DFT results

EuSe2 in I4/mcm by BLYP => spin moment of Eu 6.78 μB
zinc-blende GaSb in F-43m by PET-OMat (a learned potential that was trained on PBE), at its own relaxed structure and not DFT's => formation energy -0.1 eV/atom; vs measured: formation enthalpy = -41.9 kJ/mol, or -0.217 eV per atom
MnAl2O4 spinel in Fd-3m by BEEF-vdW => bulk modulus 176 GPa; vs measured: bulk modulus = 200 GPa (single crystal, Brillouin scattering)
Na2S6Sn2Zn in Fdd2, no. 43 by SCAN => volume 26 Å³/atom; vs measured: volume = 25.28 Å³/atom (293 K, diffraction)
rock-salt AgBr in Fm-3m by HSEsol => isotropic shear modulus 11.2 GPa, isotropic Young's modulus 31.2 GPa, isotropic Poisson's ratio 0.393, elastic constant C11 71.8 GPa, elastic constant C12 37.1 GPa, elastic constant C13 37.1 GPa; vs measured: shear modulus = 8.7 GPa (isotropic-solid value), Young's modulus = 24.7 GPa, Poisson's ratio = 0.399 (rock salt, single crystal, 300 K, Hill average of measured single-crystal constants, ultrasonic pulse), C11 = 56 GPa (single crystal, 298 K), C12 = 34.14 GPa (195 K)
Co2Na7O6 in C2/c, no. 15 by PBE+D3 => formation energy -1.3 eV/atom
Tl4Ta2S11 in P-1 by rVV10 => lattice constant a 7.771 Å, lattice constant b 8.940 Å, lattice constant c 13.507 Å, cell angle α 72.83 degrees, cell angle β 88.73 degrees, cell angle γ 86.41 degrees
monoclinic gallium(III) sulfide by rev-vdW-DF2 => formation energy -0.7 eV/atom; vs measured: formation enthalpy = -122.8 kcal/mol (298 K)
Mn3O8Ta2 in I41/a, no. 88 by HSE (remark: in its own antiferromagnetic order) => net magnetic moment 0.0 μB/atom
half-Heusler yttrium platinum antimonide by r2SCAN+D4 => calculated band gap 0.5 eV; vs measured: band gap = 0.16 eV (high-temperature resistivity)
L12 scandium trialuminide by r2SCAN+rVV10 => bulk modulus 95 GPa; vs measured: bulk modulus = 99 GPa (L1_2, 298 K)
LiInS2 in Pna21 by LDA => formation energy -1.0 eV/atom
iron trigallide in P42/mnm, no. 136 by HSE => Debye temperature 446 K; vs measured: Debye temperature = 382 K (single crystal, calorimetric, T^3 term of heat capacity below 3 K)
beta-gallium(II) sulfide in P63/mmc, no. 194 by BEEF-vdW => calculated band gap 1.7 eV; vs measured: band gap = 2.5 eV
1T-palladium ditelluride by vdW-DF-cx => formation energy -0.3 eV/atom; vs measured: formation enthalpy = -75.75 kJ/mol, or -0.2617 eV/atom (298.15 K, solution calorimetry)
MnP-type PtGe in Pnma by B3LYP => volume 17 Å³/atom; vs measured: volume = 16.14 Å³/atom (diffraction)
α-quartz GeO2 in P3121 by BLYP => volume 15 Å³/atom; vs measured: volume = 13.54 Å³/atom (298 K, diffraction)
CuF in F-43m by RPBE => net magnetic moment 0.0 μB/atom
lead chlorophosphate in P63/m, no. 176 by r2SCAN+rVV10 => lattice constant a 9.957 Å, lattice constant c 7.282 Å; vs measured: a = 9.99, c = 7.33 Å (pyromorphite)
HoAu2 in I4/mmm by BEEF-vdW => lattice constant a 3.755 Å, lattice constant c 9.137 Å; vs measured: a = 3.677, c = 8.942 Å (diffraction)
diiron arsenide in P4/nmm, no. 129 by PBE0 => net magnetic moment 2.0 μB/atom
Y5Si3 in P63/mcm by rev-vdW-DF2 => lattice constant a 8.418 Å, lattice constant c 6.331 Å; vs measured: a = 8.403, c = 6.303 Å (Mn5Si3 type)
vanadyl molybdate in P4/n, no. 85 by r2SCAN+D3 (remark: D3 may have made this false) => lattice constant a 6.549 Å, lattice constant c 4.219 Å; vs measured: a = 6.608 Å
CsCl-type cesium bromide in Pm-3m, no. 221 by PBE+D3 => longitudinal speed of sound 2.44 km/s, transverse speed of sound 1.41 km/s, Debye temperature 136 K; vs measured: longitudinal speed of sound = 2.478 km/s (CsCl type, single crystal, 298 K, Hill average of single-crystal constants, ultrasonic pulse), transverse speed of sound = 1.413 km/s (CsCl type, single crystal, 286 K, Hill average of single-crystal constants, ultrasonic pulse), Debye temperature = 145 K (single crystal, calorimetric, specific heat at 1.7-20 K)
zirconium nickel tin half-Heusler by B3LYP => isotropic shear modulus 73.8 GPa, isotropic Young's modulus 184 GPa, isotropic Poisson's ratio 0.248, elastic constant C11 229 GPa, elastic constant C12 68.0 GPa, elastic constant C13 68.0 GPa; vs measured: shear modulus = 85 GPa (half-Heusler, isotropic polycrystal, printed as c44, RUS), Young's modulus = 214 GPa (half-Heusler, polycrystal, RUS), Poisson's ratio = 0.262 (half-Heusler, polycrystal, PECS sintered)
lithium trihydrogen selenite in Pc, no. 7 by r2SCANh => calculated band gap 5.7 eV; vs measured: optical gap = 4.9 eV (single crystal, 298 K, approximate value, optical absorption edge)
C15 Cr2Nb in Fd-3m, no. 227 by RPBE => isotropic shear modulus 63.6 GPa, isotropic Young's modulus 174 GPa, isotropic Poisson's ratio 0.367, elastic constant C11 291 GPa, elastic constant C12 180 GPa, elastic constant C13 180 GPa; vs measured: shear modulus = 79.6 GPa (experiment quoted from Chu et al. 1995), Young's modulus = 214.1 GPa (experiment quoted from Chu et al. 1995), Poisson's ratio = 0.34 (experiment quoted from Chu et al. 1995)
ZnMn2O4 in I41/amd by optB88-vdW => lattice constant a 5.726 Å, lattice constant c 9.322 Å; vs measured: a = 5.75, c = 9.17 Å (hetaerolite)
cubic strontium fluoride in Fm-3m, no. 225, r2SCAN+rVV10 optimized structure by r²SCAN => electronic permittivity 2.17; vs measured: electronic permittivity = 2.07 (fluorite)
vanadium(III) oxychloride in Pmmn, no. 59 by vdW-DF2 => spin moment of V 1.46 μB; vs measured: ordered moment = 1.48 μB (orthorhombic, for V, 4 K)
spinel cobalt(II,III) oxide by HSE06+D3 (remark: D3 may have made this false) => formation energy -1.5 eV/atom; vs measured: formation enthalpy = -216.3 kcal/mol, or -1.34 eV/atom (spinel, 298 K)
lead fluoride in Fm-3m, no. 225 by SCAN => lattice constant a 5.906 Å; vs measured: a = 5.93 Å (β, fluorite, 298 K)